Calculated properties

According to AM05, monoclinic SnCSi3 (#8) has a mean atomic volume of 17.9 Å³ per atom.
According to r2SCAN+rVV10, diindium pentatelluride(I) (#9) has a mean atomic volume of 35.1 Å³ per atom. In experiments on In2Te5 (C2/c), the volume is 35.19 Å³/atom (diffraction).